ScBi2FeO6 (R3) (-1% biaxial strain in the (0001) plane) was studied in CHGNet 0.3.0 (machine-learned potential), where its mean atomic volume equals 13 Å³ per atom.
In3ScAl2N6 (P31m) was studied in LAK, where its mean atomic volume equals 14 Å³ per atom.
ordered Cd0.5Hg0.5Te (P3m1) ((0001) biaxial strain, ε = +1%) was studied in PBEsol, where its mean atomic volume equals 35 Å³ per atom.
Within r²SCAN, KCdSb (P4/nmm) ((001) biaxial strain, ε = +3%) is found to have a mean atomic volume of 33 Å³ per atom.
Within PET-OMat-S (machine-learned potential), NaZnO4 (P2/m) is found to have a mean atomic volume of 11 Å³ per atom.
TaNbMo3 (Cm) was studied in PBEsol, where its mean atomic volume equals 16 Å³ per atom.
Within PBE, TbSc2NiC4 (C2/m) is found to have a mean atomic volume of 12 Å³ per atom.
Within PET-OMAD-S (machine-learned potential), Mg2YCSb (P4/mmm) is found to have a mean atomic volume of 19 Å³ per atom.
As measured, unstrained MgTi2O5 (Cmcm) has a volume of 11.37 Å³/atom (diffraction). Within GFN1-xTB (tight binding), pseudobrookite MgTi2O5 ((001) biaxial strain, ε = +1%) is found to have a mean atomic volume of 10 Å³ per atom.
ordered SnS0.8Se0.2 (Immm) was studied in MACE-MPA-0 (machine-learned potential), where its mean atomic volume equals 26 Å³ per atom.
Fe6PtPd5 (P4/mmm) (-1.6% uniaxial strain along [100]) was studied in PBE, where its mean atomic volume equals 14 Å³ per atom.
Within PET-MAD-S 1.6 (machine-learned potential), PbSi2CGe2 (P3m1) is found to have a mean atomic volume of 21 Å³ per atom.
TaNb4N5 (P-6m2) (-2.4% biaxial strain in the (11-20) plane) was studied in MACE-MPA-0 (machine-learned potential), where its mean atomic volume equals 11 Å³ per atom.
Within LDA, Ti2ZrMoC4 (C2/m) ((001) biaxial strain, ε = -1.5%) is found to have a mean atomic volume of 10 Å³ per atom.
Ba2ZrTiS6 (P-3m1) was studied in PBEsol, where its mean atomic volume equals 23 Å³ per atom.
Within SevenNet-l3i5 (machine-learned potential), HfZr2TiO8 (I-4) ((110) biaxial strain, ε = +1%) is found to have a mean atomic volume of 11 Å³ per atom.